Calculations on LiCoOSe (R3m) (under 4.5 GPa pressure) with PBE+U yield a V/N of 12.1 Å³ per atom.
Calculations on KLaZrTiO6 (P2/m) with r2SCAN meta-GGA yield a ΔEf of -3.37 eV per atom.
Calculations on a sheet of germanium selenide (GeSe) (using the GeS cell parameters) with revPBE yield a CBM depth below vacuum of 3.53 eV.
With rev-vdW-DF2, we obtain for the gallium lead telluride GaPbTe (R-3m) (-1.5% biaxial strain parallel to (0001)) a N(E) within ~0.2 eV of EF of 0.546 states/eV per atom, an energy difference ΔE with respect to the unstrained lattice of 2.888 meV per atom and a direction-averaged in-plane stress σip (positive for tension) of -0.779 GPa.
Calculations on the silver gold oxide AgAu3O2 (R-3m) with r²SCAN+rVV10 yield an average electron effective mass of 0.71 m_e.
With DFT (PBE), we obtain for MoWO5 (Cmmm) a calculated energy gap of 0.00 eV.
With DFT (PBEsol), we obtain for TiNiSi4 (P2/c) (at 2.5 GPa) an a-axis lattice constant of 5.688 Å, a cell parameter along the b axis of 4.521 Å, a unit-cell parameter c of 5.990 Å, a mass per unit volume of 4.722 g/cc, a mean distance to the closest neighbouring atom of 2.412 Å and a shortest bond length from Ti to its first coordination sphere of 2.560 Å.
Calculations on intermetallic NiZnSn2 (P-3m1) with DFT (PBEsol) yield a ΔEf of -0.20 eV per atom.
Calculations on intermetallic CaHgBi (F-43m) (using the CaAuBi cell parameters) with DFT-LDA yield a N(E) within ~0.2 eV of EF of 0.594 states/eV per atom and a mean Fermi speed of 5.620 10⁵ m/s.
With CHGNet 0.3.0 (machine-learned potential), we obtain for spinel MgGa2O4 (Fd-3m) a V/N of 10.8 Å³ per atom.
Calculations on MoN (P63/mmc) (-0.8% biaxial strain in the (0001) plane) with r2SCAN meta-GGA yield a V/N of 9.9 Å³ per atom. In experiments on unstrained MoN (P63mc), the volume is 10.01 Å³/atom (diffraction).
Calculations on a sheet of HfPt3Se8 with DFT (PBEsol) yield an ionization potential (IP) of 5.24 eV.
With SevenNet-l3i5 (machine-learned potential), we obtain for the vanadium tungsten carbide VWC2 (P-6m2) a V/N of 11.4 Å³ per atom.
Calculations on the molybdenum chloride MoCl6 (Im-3m) with r²SCAN+rVV10 yield a ΔEf of -0.92 eV per atom.
With GFN1-xTB (tight binding), we obtain for NbWS2Se2 (P-6m2) a lowest optical-branch frequency at the BZ center (negative for an imaginary mode) of 14.74 cm⁻¹.
Calculations on ordered Sn0.3Ge0.4Si0.3 (Cm) with DFT (PBE) yield a shortest bond length from Sn to its first coordination sphere of 2.593 Å and a maximum first-shell bond length around tin of 2.679 Å.
Calculations on the titanium tin selenide TiSn3Se8 (C2/m) with PBE+D3(BJ) yield a V/N of 24.3 Å³ per atom.
Calculations on ordered GeSe0.75Te0.25 (Pm) with rev-vdW-DF2 yield an average electron effective mass of 0.23 m_e.
Calculations on SiO2 (C2/c) (+0.8% biaxial strain in the (010) plane) with AM05 yield a V/N of 16.1 Å³ per atom. Experiment gives unstrained SiO2 (C2/c) a volume of 17.22 Å³/atom (diffraction).
With r2SCAN meta-GGA, we obtain for tungsten trisulfide (WS3) (P6/mmm) a N(E) within ~0.4 eV of EF of 0.487 states/eV per atom.
Calculations on Cd4ZnTe5 (R3m) with AM05 (remark: doubtful: it includes the strain energy of another functional's geometry) yield a ΔEf of -0.39 eV per atom.
Calculations on CoI2 (C2/m) with rVV10 yield a total magnetic moment per atom of 0.15 μB per atom.
With DFT (PBE), we obtain for YOI (P4/nmm) (on the lattice of BiOI) an average electron effective mass of 1.77 m_e.
With r2SCAN meta-GGA, we obtain for VWSi4 (Cmmm) (+0.5% uniaxial strain along [100]) a maximum first-shell bond length around vanadium of 2.606 Å and an average strain perpendicular to the loading direction of -0.056 %.